r2SCAN run on ScMgZn2 (P63/mmc) finished: interband ε2 (3 eV) = 15, interband ε2 (5 eV) = 8.6
r2SCAN+U run on Ca3Fe2Zr2SiO12 (I41/acd) finished: gap slope with pressure = 5.9 meV/GPa, calculated gap slope with log volume = -0.75 eV, calculated least direct gap slope with log volume = -0.49 eV, log moment slope with log volume = 0.03, hydrostatic bulk modulus = 128 GPa
r2SCAN+rVV10 run on Zn2EuSb2 (P-3m1, trigonal) (remark: metallic, and in good metals electrons carry most of the heat) finished: bulk over shear modulus = 2.55, longitudinal sound speed = 3.42 km/s, transverse sound speed = 1.73 km/s, mean sound speed = 1.94 km/s, Debye temperature = 196 K, minimum lattice thermal conductivity = 0.44 W/(m K)
r2SCAN run on NaYP2O7 (P21) finished: electron mass (at 15° from a) = 0.52 m_e, electron mass (along b) = 0.56 m_e, electron mass (at 15° from the normal to the ab plane) = 0.60 m_e
r2SCAN shifted to the HSE06 gap run on HfBa5N4F2 (Amm2, orthorhombic) finished: refractive index at long wavelengths = 2.31, electronic permittivity = 5.32, refractive index at 589 nm = 2.55, birefringence at long wavelengths = 0.071, birefringence at 589 nm = 0.251, onset of direct absorption at 1 per μm = 2.11 eV
r2SCAN+U run on Na3CeI4Br2 (C2) finished: nearest neighbours (Ce–Br) = 2.94 Å, nearest neighbours (Na–Br) = 2.97 Å, nearest neighbours (Ce–I) = 3.16 Å
r2SCAN run on CuIrZr4 (Cmmm, orthorhombic) finished: elastic constant (C44) = 66.8 GPa, elastic constant (C55) = 63.0 GPa, elastic constant (C66) = 73.1 GPa
r2SCAN+rVV10 shifted to the HSE06 gap run on USc2Tl3Te6 (C2/m, monoclinic) finished: refractive index at 589 nm (at 8° from a) = 3.64, refractive index at 589 nm (at 5° from b) = 3.65, refractive index at 589 nm (nearly perpendicular to the ab plane) = 4.00
r2SCAN run on Tc3W2Sc (P4/mmm, tetragonal) finished: volume = 15.7 Å³ per atom
r2SCAN run on Zn12Ni5Sr2 (R-3m, rhombohedral) finished: mean Bader charge (Sr) = 1.31 e, mean Bader charge (Ni) = -0.32 e, mean Bader charge (Zn) = -0.08 e
r2SCAN+rVV10 run on C26H26Cu2N8O8 (P-1) finished: energy of formation = -0.25 eV per atom
r2SCAN+U shifted to the HSE06 gap run on FeTiWO6 (P42nm) finished: refractive index at 589 nm (across c) = 2.75, refractive index at 589 nm (along c) = 2.87
r2SCAN+U shifted to the HSE06 gap run on BaCo(PO4)2 (C2/m) finished: refractive index at long wavelengths = 2.07, electronic permittivity = 4.27, refractive index at 589 nm = 2.34, birefringence at long wavelengths = 0.211, birefringence at 589 nm = 0.532, onset of direct absorption at 1 per μm = 2.43 eV
r2SCAN run on In4Au2Ca3 (C2/m, monoclinic) finished: volume = 25.3 Å³ per atom
r2SCAN run on Mn2TaAl (P4/mmm) finished: plasma frequency = 4.41 eV, rms Fermi velocity = 4.35 ×10⁵ m/s, resistivity times mean free path = 11.5 ×10⁻¹⁶ Ω m², lowest plasma frequency = 4.07 eV, highest plasma frequency = 4.57 eV, resistivity times mean free path along best axis = 11.4 ×10⁻¹⁶ Ω m²
r2SCAN run on AuHo (Cmcm, orthorhombic) finished: nearest neighbours (Ho–Au) = 2.96 Å
r2SCAN+rVV10 run on ScLa2K3Se6 (C2/m, monoclinic) finished: electrons per atom (filled shells, Se 4p) = 4.9, band centre from the valence band top (filled shells, Se 4p) = -1.30 eV
r2SCAN run on ScCuPbSe2S (Cmcm, orthorhombic) finished: electron density of states mass = 3.4 m_e, effective density of conduction states at 300 K = 1.6e+20 per cm³, distance to the next conduction band = 0.00 eV, hole mass = 0.99 m_e, hole density of states mass = 1.9 m_e, effective density of valence states at 300 K = 6.8e+19 per cm³
r2SCAN run on IrNi2Sr2 (C2/c, monoclinic) finished: states at Fermi level with spin-orbit coupling = 0.53 per eV per atom
r2SCAN+rVV10 run on ordered CsTe0.5S1.5 (P21/c, monoclinic) finished: nearest neighbours (Te–S) = 2.34 Å, nearest neighbours (Cs–S) = 3.45 Å
r2SCAN run on BaMn2As2 (barium manganese arsenide) (I4/mmm, tetragonal) finished: quadrupole coupling size (Mn) = 17.7 MHz, highest NQR line (Mn) = 5.32 MHz, field gradient Vzz (As) = -1.07 ×10²¹ V/m², field gradient's asymmetry (As) = 0.00, quadrupole coupling size (As) = 8.05 MHz, highest NQR line (As) = 4.03 MHz
r2SCAN run on Ir7La4Ge6 (Im-3m, cubic) finished: interband ε2 (3 eV) = 20, interband ε2 (5 eV) = 13
r2SCAN run on InPt2Mg3Ca2 (Cm, monoclinic) finished: bulk modulus = 57 GPa
r2SCAN+rVV10 run on H14SiC4N2F6 (P-1, triclinic) finished: nearest neighbours (N–H) = 1.02 Å, nearest neighbours (H–C) = 1.09 Å, nearest neighbours (Si–F) = 1.68 Å
r2SCAN run on Zn12Au6Mg (R-3, rhombohedral) finished: electrons per atom (filled shells, Au 5d) = 9.8, band centre from the Fermi level (filled shells, Au 5d) = -5.33 eV, electrons per atom (filled shells, Zn 3d) = 10, band centre from the Fermi level (filled shells, Zn 3d) = -7.81 eV
r2SCAN run on W6B4C (Pbam) finished: volume = 10.9 Å³ per atom
r2SCAN run on Ga2RuY8 (C2/m, monoclinic) finished: electrons per atom (filled shells, Ga 4p) = 2.6, band centre from the Fermi level (filled shells, Ga 4p) = -1.76 eV
r2SCAN run on ordered Hf0.5Ti0.5Ir (Cmcm, orthorhombic) finished: mean interband ε2 from 800 to 2500 nm = 30
r2SCAN run on Pt2MoGe3 (Pmc21, orthorhombic) finished: interband ε2 (3 eV) = 19, interband ε2 (5 eV) = 14
r2SCAN+U run on VO2 (vanadium dioxide) (Pnma, orthorhombic) finished: bulk modulus = 16 GPa [experiment: VO2 (monoclinic M1, P21/c): bulk modulus = 194 GPa (single crystal, 300 K, single-crystal XRD equation of state)]
r2SCAN+U run on VMnNaCl6 (P-31c, trigonal) finished: electron mass (in the ab plane) = 3.5 m_e, electron mass (along c) = 9.5 m_e
r2SCAN run on U2AcK3O9 (P-3m1, trigonal) finished: volume = 17.3 Å³ per atom